cubic Ba2TiMnO6 (#225) by r2SCAN (remark: not the ground state; doubtful) => mean electron mass 0.41 electron masses
tetragonal HfSnGe2O8 (#82) by SevenNet-l3i5 (machine-learned potential) => elastic constant C44 43.11 GPa, Poisson's ratio (Hill average) 0.351, longitudinal speed of sound in a polycrystal 6.151 km/s, transverse speed of sound in a polycrystal 2.944 km/s, elastic Debye temperature 447.3 K
ScRuGe (P-62m), -1.2% biaxial strain in the (0001) plane by PBE => computed band gap 0.00 eV
orthorhombic Ta2O5 (#55) by PBEsol => static permittivity 12.5 [experiment: Ta2O5 (phase not stated): static permittivity = 24 (approximate value)]
monoclinic PtCo3Ge2Si2 (#6), +2% axial strain in the [001] direction by r2SCAN => density of states within about 0.2 eV of the Fermi level 0.315 states/eV per atom, energy relative to the unstrained cell 3.218 meV/atom, uniaxial stress, positive in tension 4.150 GPa
rhombohedral ZnZrI6 (#146), +4.5% [11-20]/[1-100] shear strain by PBE+D3(BJ) => hole mass (harmonic mean over directions) 0.625 m_e, energy relative to the unstrained cell 1.970 meV/atom, shear stress 0.383 GPa
cubic perovskite MgTiO3, P = 8 GPa by BLYP (remark: without LO-TO splitting) => top optical phonon 667 cm⁻¹ [experiment: MgTiO3 (R-3) at ambient pressure: highest zone-centre phonon = 714 cm⁻¹ (powder, 293 K, Raman spectroscopy)]
trigonal In2AlN3 (#156), biaxially strained by -2% in the (0001) plane by PBEsol+D3 => energy relative to the unstrained cell 9.609 meV/atom, mean in-plane stress, positive in tension -5.759 GPa